First-principles data

PBE predicts that rubidium graphite in P6/mmm, No. 191 has a cell volume per atom of 13.9 Å³ per atom.
LDA gives In2Al2N3Sb in P3m1, No. 156 a cell volume per atom of 16.0 Å³ per atom.
PBEsol predicts that Cd3ZnSe4 in R-3m has a cell volume per atom of 21.3 Å³ per atom.
CHGNet 0.3.0 (machine-learned potential) gives Ti5Al2C3 in R-3m, No. 166 (under uniaxial strain of -1% in the [1-100] direction) a cell volume per atom of 13.1 Å³ per atom.
PBEsol gives tin dioxide in C2/c, No. 15 a cell volume per atom of 16.0 Å³ per atom. When SnO2 (P42/mnm) is measured, the volume is 11.91 Å³/atom (diffraction).
PBEsol+U gives Mn2SeSO8 in Amm2, No. 38 (spin-unpolarized) a cell volume per atom of 10.7 Å³ per atom.
PET-OMAD-S (machine-learned potential) predicts that TaNbC in P3m1, No. 156 (under uniaxial strain of +1.2% in the [1-100] direction) has a cell volume per atom of 13.8 Å³ per atom.
rigid-ion Morse (force field) predicts that Sr3ZrTi2O9 in P4/mmm has a cell volume per atom of 12.9 Å³ per atom.
PBEsol predicts that Mo5Ge3 in P63/mcm, No. 193 has a cell volume per atom of 15.0 Å³ per atom.
PBE gives SnSc2S2Te2 in I-4m2, No. 119 a cell volume per atom of 27.0 Å³ per atom.
PET-OMat-S (machine-learned potential) gives Mn2OSe in P-4m2 (-2% biaxial strain in the (001) plane) a cell volume per atom of 19.5 Å³ per atom.
r2SCAN+rVV10 gives boron arsenide in P63/mmc, No. 194 a cell volume per atom of 18.4 Å³ per atom. In experiments on BAs (F-43m), the volume is 13.63 Å³/atom (diffraction).
GFN1-xTB (tight binding) predicts that platinum disulfide in P-3m1, No. 164 has a cell volume per atom of 16.2 Å³ per atom. Experimentally, PtS2 (P-3m1) has a volume of 18.26 Å³/atom (diffraction).
LDA gives LaY2ScO6 in R3, No. 146 (under uniaxial strain of +2% in the [11-20] direction) a cell volume per atom of 13.6 Å³ per atom.
PBE gives CaAl2Si2 in P-3m1 (+2% biaxial strain in the (0001) plane) a cell volume per atom of 21.8 Å³ per atom. Experiment gives unstrained CaAl2Si2 (P-3m1) a volume of 21.11 Å³/atom (diffraction).
PBEsol gives SnGe2SiO8 in Pm, No. 6 (under uniaxial strain of -4.5% in the [010] direction) a cell volume per atom of 9.5 Å³ per atom.
rigid-ion Morse (force field) predicts that scandium aluminate in R32, No. 155 (at 8 gigapascals) has a cell volume per atom of 9.8 Å³ per atom. In the lab, ScAlO3 (Pnma) at ambient pressure shows a volume of 9.30 Å³/atom (293 K, diffraction).
r²SCAN predicts that barium zinc oxysulfide in Cmcm, No. 63 has a cell volume per atom of 19.5 Å³ per atom. In experiments on it, the volume is 19.47 Å³/atom (240 K, diffraction).
PBEsol gives calcium hydride chloride in P63/mmc, No. 194 a cell volume per atom of 16.4 Å³ per atom. Experiment gives CaHCl (P4/nmm) a volume of 16.96 Å³/atom (diffraction).
GFN1-xTB (tight binding) gives Ag in Fm-3m a cell volume per atom of 18.9 Å³ per atom. Measurements on it find a volume of 16.87 Å³/atom (diffraction).
PET-MAD-S 1.6 (machine-learned potential) predicts that ordered Ga0.25Al0.75Sb in P-4m2, No. 115 (at 2 gigapascals) has a cell volume per atom of 28.3 Å³ per atom.
PBE gives ordered Ga0.5Al0.5N in P3m1, No. 156 (under uniaxial strain of -0.75% in the [0001] direction) a cell volume per atom of 11.2 Å³ per atom.
PBE gives Cr2AlB2 in Cmmm, No. 65 a cell volume per atom of 9.5 Å³ per atom.
MEAM (force field) gives Fe3Co2 in Fmmm (-2% biaxial strain in the (100) plane) a cell volume per atom of 11.3 Å³ per atom.
PBE gives SnWO5 in I4mm a cell volume per atom of 19.1 Å³ per atom.
PET-OMAD-S+D3(BJ) (machine-learned potential) predicts that zinc blende lithium bromide has a cell volume per atom of 23.2 Å³ per atom. In experiments on LiBr (Fm-3m), the volume is 20.81 Å³/atom (diffraction).
CHGNet 0.3.0 (machine-learned potential) predicts that Ta2CrV2N5 in P3m1, No. 156 (under uniaxial strain of -0.5% in the [0001] direction) has a cell volume per atom of 9.5 Å³ per atom.
PBE gives Ni2H in R-3m a cell volume per atom of 7.9 Å³ per atom.
EAM (force field) gives Fe in I4/mmm (remark: doubtful) a cell volume per atom of 12.2 Å³ per atom. Measurements on Fe (Im-3m) find a volume of 11.84 Å³/atom (diffraction).
MACE-MPA-0 (machine-learned potential) predicts that ZnHgSSe in Pmm2, No. 25 ((001) biaxial strain, ε = +1.5%) has a cell volume per atom of 25.5 Å³ per atom.
MACE-MPA-0 (machine-learned potential) predicts that Ga3Al3P5As in Pmm2, No. 25 has a cell volume per atom of 21.2 Å³ per atom.
PET-OMAD-S (machine-learned potential) gives ZnIn2S4 in I-4 a cell volume per atom of 23.4 Å³ per atom. In experiments on ZnIn2S4 (R3m), the volume is 22.90 Å³/atom (diffraction).